Computed values

r2SCAN meta-GGA run on Sc6B6N2HF (space group R3m) finished: volume = 11 Å³/atom
r2SCAN meta-GGA run on FeSi-type PdAl finished: volume = 14 Å³/atom
r2SCAN meta-GGA run on Ti3Co2Au2 (space group I4/mmm, no. 139), NM calculation finished: volume = 15 Å³/atom
r²SCAN+rVV10 run on wurtzite magnesium telluride finished: volume = 33 Å³/atom [experiment: volume = 32.42 Å³/atom (diffraction)]
r2SCAN meta-GGA run on LiCuO2 (space group Pnnm, no. 58) finished: volume = 9 Å³/atom
r2SCAN meta-GGA run on W3Au2C2 (space group P6_3/mmc, no. 194) finished: volume = 13 Å³/atom
r²SCAN+U+rVV10 run on TiO(SeO4) (space group P4/n, no. 85) finished: volume = 12 Å³/atom
r2SCAN meta-GGA run on ScGa7N8 (space group Cm, no. 8) finished: volume = 12 Å³/atom
DFT (PBEsol) run on ZrTc4Ge2 (space group P4_2/mnm, no. 136) finished: volume = 16 Å³/atom
r²SCAN+rVV10 run on MnMo17S36 (space group Amm2, no. 38) finished: volume = 18 Å³/atom
r²SCAN+rVV10 run on Ga2AlSe2S2 (space group R-3m, no. 166) finished: volume = 22 Å³/atom
r2SCAN meta-GGA run on MgInI3 (space group Pnma, no. 62) finished: volume = 37 Å³/atom
r²SCAN+rVV10 run on P28S5 (space group Pc, no. 7) finished: volume = 22 Å³/atom
r2SCAN meta-GGA run on Ba2Ca2MgSi2N6 (space group C2/c) finished: volume = 15 Å³/atom
HSE06 hybrid DFT run on Ga24NbB7N32 (space group P1, no. 1) finished: volume = 10 Å³/atom
r2SCAN meta-GGA run on BeB12H10 (space group C2/c, no. 15) finished: volume = 9 Å³/atom